Calculated properties

[hybrid DFT (HSE06)] KLi2As (R3m, #160) (remark: doubtful): hole mass (harmonic mean over directions) = 0.495 m_e
[hybrid DFT (HSE06)] Hg2Mg2Se3Te (P-4m2), +0.8% biaxial strain in the (100) plane (remark: without LO-TO splitting): top optical phonon = 293 cm⁻¹
[hybrid DFT (HSE06)] InAl3PSb3 (R3m): volume = 28.4 Å³ per atom
[MS-B86bl] YAgSeS (P3m1), -1% biaxial strain in the (0001) plane: calculated smallest direct gap = 1.969 eV
[LDA+SOC] HfCu2In (Fm-3m, #225): calculated band gap = 0.00 eV
[MACE-MPA-0 (machine-learned potential)] CuAlSe2 (P42/m), +0.75% biaxial strain in the (001) plane: volume = 27.4 Å³ per atom [experimental value: unstrained CuAlSe2 (I-42d): volume 21.54 Å³/atom (diffraction)]
[PET-OMat-S (machine-learned potential)] Cs4BeSb2 (R-3m, #166): bulk modulus = 10 GPa
[TM] MnPd2Pb (Fm-3m), -1.2% biaxial strain in the (001) plane: net moment = 1.06 μB per atom
[hybrid DFT (HSE06)] CdSnSiO5 (C2/c), at 8 GPa: lattice constant a = 6.542 Å, lattice constant b = 8.645 Å, lattice constant c = 7.098 Å, density = 6.115 g/cm³, mean distance to the nearest neighbour = 1.769 Å, shortest distance from Si to its first shell of neighbours = 1.623 Å
[rVV10] PtH2Br2 (Cmmm, #65): density = 6.483 g/cm³, mean distance to the nearest neighbour = 2.017 Å, lattice constant a = 6.894 Å, lattice constant b = 7.199 Å, lattice constant c = 3.684 Å, mean distance from the H site to its first shell of neighbours = 1.678 Å
[DFT (PBEsol)] Nb3CrC4 (Pm-3m): calculated band gap = 0.00 eV
[r2SCAN+SOC] Y2AlSi2 (Immm, #71): density of states within about 0.2 eV of the Fermi level = 0.448 states/eV per atom